First-principles data

| compound | space group | system | functional | remark | result | observed |
|---|---|---|---|---|---|---|
| IrMoO₅ | Amm2, #38 | neutral oxygen monovacancy (next to 1 Ir and 1 Mo), biaxial ε∥ = +1.2%, (001) plane in the ordered lattice's basis, cell size 28 atoms | GGA-PBE | - | electronic density of states near the Fermi level (within about 0.4 eV) 0.370 states/eV per atom | - |
| RhCuAl₂ | C2/m, #12 | (010) slab, d_slab = 4.3 Å | PET-MAD-S 1.6 (machine-learned potential) | - | γ_surf 1.8 J/m² | - |
| BiSbAsPO₈ | Pm, #6 | - | GGA-PBEsol | - | density 5.551 g/cc; mean NN distance 1.703 Å; lattice constant a 4.761 Å; lattice parameter b 7.114 Å; unit-cell parameter c 5.032 Å; interaxial angle β in the conventional cell 97.63 degrees | - |
| LiO₄I | I4₁/a, #88 | 2D sheet, thickness of 5 layers | MACE-MPA-0+D3(BJ) (machine-learned potential) | - | energy of cleavage 0.2 J/m² | - |
| LaNi₂Si₂ | I4/mmm, #139 | (100) slab, d_slab = 4.1 Å | GGA-PBEsol | - | γ_surf 1.6 J/m² | - |
| ordered Mg₀.₁₂₅Zn₀.₈₇₅O | Pm, #6 | neutral oxygen monovacancy (site 2 of 8), 32-site supercell | GGA-PBE | - | calculated maximum gap around the Fermi energy 1.586 eV; calculated highest occupied to lowest unoccupied eigenvalue gap 1.586 eV | - |
| SiGe | P3m1 | B substituting for Si (site 4 of 6), 1 in 18 | GGA-PBEsol | - | lattice constant a 3.876 Å; unit-cell parameter c 19.28 Å; average distance from the dopant site to its 4 nearest neighbors 2.110 Å; relative change in volume per atom -2.418 % | - |
| WSiC₂ | P6₃mc, #186 | neutral silicon monovacancy, 32-site supercell | GGA-PBE | - | average outward movement of the atoms coordinating the defect site 0.223 Å; maximum displacement of a host atom from its unrelaxed position 0.368 Å | - |
| cubic SrSi₂ | - | arsenic at the silicon position, 1/16 substitution | PET-MAD-S 1.6 (machine-learned potential) | - | substitution energy -0.3 eV | - |
| low cristobalite (SiO₂) | - | (100) slab, d_slab = 7.6 Å | GGA-PBE | - | calculated direct gap Eg,dir 5.496 eV | bulk SiO2 (P42/mnm): optical gap = 8.75 eV (single crystal, 290 K, optical absorption threshold) |
| Al₃In₂GaN₆ | P1, #1 | - | MACE-MPA-0 (machine-learned potential) | - | longitudinal wave speed cL in a polycrystal 7.411 km s⁻¹; polycrystalline transverse sound velocity 4.163 km s⁻¹; Debye temperature (elastic) 597.2 K | - |
| wurtzite GaP | P63mc | (10-10) surface, 9.9 Å film | GGA-PBE | - | ionization energy 5.3 eV | GaP (F-43m): ionisation energy = 6 eV (approximate) |
| Sb₂OTe₂ | C2/m, #12 | 2D sheet, thickness of 2 layers | PBE+D3(BJ) | - | energy of cleavage 0.6 J/m² | - |
| BN | P-6m2 | - | r2SCAN+rVV10 | - | volume per atom 9 Å^3/atom | BN (F-43m): volume = 5.91 Å³/atom (diffraction) |
| SnGeSi | P3m1, #156 | neutral silicon monovacancy (next to 4 Sn), 24 atoms per supercell, pure elements as reference | MACE-MPA-0 (machine-learned potential) | - | formation energy E_f 0.9 eV | - |
| ordered Si₀.₅Sn₀.₅ | F-43m, #216 | (110) slab, H-terminated 4.3 Å slab | LDA | - | EA 2.9 eV | - |
| ordered InSe₀.₅S₀.₅ | P-3m1, #164 | 2D sheet, thickness of 3 layers | r2SCAN+D3(BJ) | - | calculated E_gap 1.4 eV | - |
| In₃AlGa₂P₃As₃ | P31m, #157 | (10-10) slab, d_slab = 6.2 Å | PBE+D3(BJ) | - | EA 4.3 eV | - |
| MgZnO2 | P3m1 | - | PBE+D3(BJ) | - | calculated maximum gap around the Fermi energy 1.594 eV; calculated highest occupied to lowest unoccupied eigenvalue gap 1.594 eV | Mg0.5Zn0.5O (alloy): band gap = 4.5 eV (film, metastable solid solution) |
| YRu₂Si₂ | I4/mmm, #139 | calcium at the yttrium position, 1/5 substitution | GGA-PBEsol | - | electronic density of states near the Fermi level (within about 0.4 eV) 0.497 states/eV per atom | - |
| Ta₆CN₂ | P312, #149 | - | rev-vdW-DF2 | - | electronic density of states near the Fermi level (within about 0.4 eV) 0.304 states/eV per atom | - |
| Ga₃As₂Sb | Imm2, #44 | (010) slab, d_slab = 12.3 Å | GGA-PBEsol | - | γ_surf 0.7 J/m² | - |
| Cu3Au-type Pt₃Zn | - | (111) slab, d_slab = 4.5 Å | GGA-PBEsol | - | electronic density of states near the Fermi level (within about 0.2 eV) 1.045 states/eV per atom | - |
| TiWCu | P3m1, #156 | - | GGA-PBE | - | electronic density of states near the Fermi level (within about 0.4 eV) 1.093 states/eV per atom | - |
| AlGa₂B₃N₃P₃ | P31m, #157 | - | GGA-PBE | doubtful | relative permittivity εr (electronic contribution, averaged over directions) 7.769 | - |
| In₈TeSeS₆ | Cm, #8 | - | PET-OMAD-S (machine-learned potential) | doubtful: it relaxed to a cell whose proportions differ from the given one's by over 8% | volume per atom 25 Å^3/atom | - |
| ordered In₀.₈Ga₀.₂P | R3m, #160 | - | SevenNet-0+D3(BJ) (machine-learned potential) | - | single-crystal elastic constant C44 23.94 GPa | - |
| orthorhombic Cd₂SnO₄ | - | (010) slab, d_slab = 15.2 Å | GGA-PBE | - | γ_surf 0.8 J/m² | - |
| Ga4AlAs5 | Cm | (010) surface, 6.0 Å film | GGA-PBEsol | - | ionization energy 5.1 eV | - |
| TiN | - | (110) slab, d_slab = 9.0 Å | MS2 | doubtful: it includes the strain energy of another functional's geometry | γ_surf 2.9 J/m² | - |
| HfSnSi₂O₈ | Cmm2, #35 | neutral hydrogen in an interstitial position, 24 atoms per supercell, pure elements as reference | GGA-PBE | - | formation energy E_f 1.6 eV | - |
| Hf₂S₂SeTe | P3m1, #156 | bismuth at the tellurium position, 1/4 substitution | rev-vdW-DF2 | doubtful: it includes the strain energy of another functional's geometry | substitution energy 1.6 eV | - |